Calculated properties

BaAgSnSb (Cmcm, orthorhombic), with the lattice vectors of BaCuSnSb
functional: rMS-RPBEl
density of electronic states g(E) within roughly 0.2 eV on either side of the Fermi level: 0.341 states/eV per atom

Ga3Al2AsBi4 (Imm2, orthorhombic)
functional: HSE06
density of electronic states g(E) within roughly 0.2 eV on either side of the Fermi level: 0.018 states/eV per atom

ordered Ba0.5Ca0.5 (Fd-3m, cubic), with the lattice vectors of BaSr
functional: r2SCAN
density of electronic states g(E) within roughly 0.2 eV on either side of the Fermi level: 1.345 states/eV per atom
direction-averaged ωp: 1.844 eV
⟨ρλ⟩ (orientational average): 49.49 10⁻¹⁶ Ω m²

Co2PtNi (I4/mmm, tetragonal), biaxial ε∥ = -3%, (100) plane
functional: PBEsol
density of electronic states g(E) within roughly 0.2 eV on either side of the Fermi level: 1.127 states/eV per atom
⟨vF⟩: 2.939 10⁵ m/s
spin polarisation in the vicinity of the Fermi level: -69.21 %
largest local magnetic moment (spin contribution): 1.736 Bohr magnetons
total energy per atom referenced to zero strain: 22.91 meV per atom
direction-averaged in-plane stress σip (positive for tension): -11.00 GPa

RbBC (P63/mmc)
functional: PBEsol
density of electronic states g(E) within roughly 0.2 eV on either side of the Fermi level: 0.073 states/eV per atom
GH: 96.68 GPa
VRH-averaged elastic modulus E: 229.5 GPa
elastic stiffness coefficient c11: 377.6 GPa
elastic stiffness coefficient c12: 75.62 GPa
elastic stiffness coefficient c13: -1.27 GPa

K2LaRuO6 (Fm-3m, cubic)
functional: r2SCAN
density of electronic states g(E) within roughly 0.2 eV on either side of the Fermi level: 0.483 states/eV per atom

ordered TiSi0.25Ge0.75 (Cm, monoclinic), with the lattice vectors of Sn4SiGe3
functional: AM05
density of electronic states g(E) within roughly 0.2 eV on either side of the Fermi level: 1.066 states/eV per atom
spin polarisation in the vicinity of the Fermi level: -0.89 %
largest local magnetic moment (spin contribution): 0.492 Bohr magnetons

W2MoSi (P4_2/mmc, tetragonal), with the lattice vectors of V2MoSi
functional: PBEsol
density of electronic states g(E) within roughly 0.2 eV on either side of the Fermi level: 0.400 states/eV per atom

PdAuPtSn2 (P3m1)
functional: HSE06
density of electronic states g(E) within roughly 0.2 eV on either side of the Fermi level: 0.301 states/eV per atom
elastic stiffness coefficient c11: 159.8 GPa
elastic stiffness coefficient c12: 124.7 GPa
elastic stiffness coefficient c13: 93.11 GPa
elastic stiffness coefficient c33: 180.7 GPa
elastic stiffness coefficient c44: 0.25 GPa

Co2SnSi2 (P-3m1, trigonal)
functional: LDA
density of electronic states g(E) within roughly 0.2 eV on either side of the Fermi level: 0.406 states/eV per atom

In2CO (P-4m2)
functional: PBEsol
density of electronic states g(E) within roughly 0.2 eV on either side of the Fermi level: 0.100 states/eV per atom
GH: 45.71 GPa
VRH-averaged elastic modulus E: 120.4 GPa
elastic stiffness coefficient c11: 208.7 GPa
elastic stiffness coefficient c12: 74.33 GPa
elastic stiffness coefficient c13: 92.68 GPa

Nb2WMo (F-43m)
functional: SCAN
density of electronic states g(E) within roughly 0.2 eV on either side of the Fermi level: 0.600 states/eV per atom
⟨vF⟩: 8.001 10⁵ m/s

LaNi2Ga (R-3m, rhombohedral)
functional: HISS
density of electronic states g(E) within roughly 0.2 eV on either side of the Fermi level: 0.551 states/eV per atom
⟨vF⟩: 5.238 10⁵ m/s

Ba2Al4Si3Sn (P-4m2)
functional: SG4
density of electronic states g(E) within roughly 0.2 eV on either side of the Fermi level: 0.373 states/eV per atom

ZrTiV2Si2 (P4mm), on the lattice of ZrTiTa2Si2
functional: WC
density of electronic states g(E) within roughly 0.2 eV on either side of the Fermi level: 0.622 states/eV per atom

ZnInF6 (R-3, rhombohedral), strained +1.8% in shear between [0001] and [1-100]
functional: r2SCAN+D3(BJ)
density of electronic states g(E) within roughly 0.2 eV on either side of the Fermi level: 0.935 states/eV per atom
total energy per atom referenced to zero strain: 0.545 meV per atom
shear stress τ: 0.750 GPa

Hf3S2Se3Te (P3m1, trigonal), biaxial ε∥ = -1.6%, (0001) plane
functional: HSE06+D3(BJ)
density of electronic states g(E) within roughly 0.2 eV on either side of the Fermi level: 0.141 states/eV per atom
total energy per atom referenced to zero strain: 5.856 meV per atom
direction-averaged in-plane stress σip (positive for tension): -2.296 GPa

BaCu2As2 (P4/mmm, tetragonal), with the lattice vectors of BaPd2As2
functional: PBEsol+SOC
density of electronic states g(E) within roughly 0.2 eV on either side of the Fermi level: 0.406 states/eV per atom

Mo (Fd-3m, cubic)
functional: PBEsol
density of electronic states g(E) within roughly 0.2 eV on either side of the Fermi level: 1.396 states/eV per atom
direction-averaged ωp: 3.314 eV
⟨ρλ⟩ (orientational average): 8.941 10⁻¹⁶ Ω m²
expt.: Mo (Im-3m): plasma energy = 7.5 eV, product of resistivity and mean free path = 6.2 10⁻¹⁶ Ω m² (film, 295 K, by Fuchs' model, Fuchs-Sondheimer fit of resistivity against thickness)

Hf3WC4 (Pm-3m)
functional: vdW-DF-cx
density of electronic states g(E) within roughly 0.2 eV on either side of the Fermi level: 0.301 states/eV per atom

TiCrC2 (R3m, rhombohedral)
functional: r2SCAN
density of electronic states g(E) within roughly 0.2 eV on either side of the Fermi level: 0.070 states/eV per atom

La3BiAs2 (Immm)
functional: MS1
density of electronic states g(E) within roughly 0.2 eV on either side of the Fermi level: 0.108 states/eV per atom

BaPtAu4 (Cmmm, orthorhombic), at 1 gigapascals
functional: HISS
density of electronic states g(E) within roughly 0.2 eV on either side of the Fermi level: 0.247 states/eV per atom

Ta5Nb (Cmmm)
functional: LDA
density of electronic states g(E) within roughly 0.2 eV on either side of the Fermi level: 1.384 states/eV per atom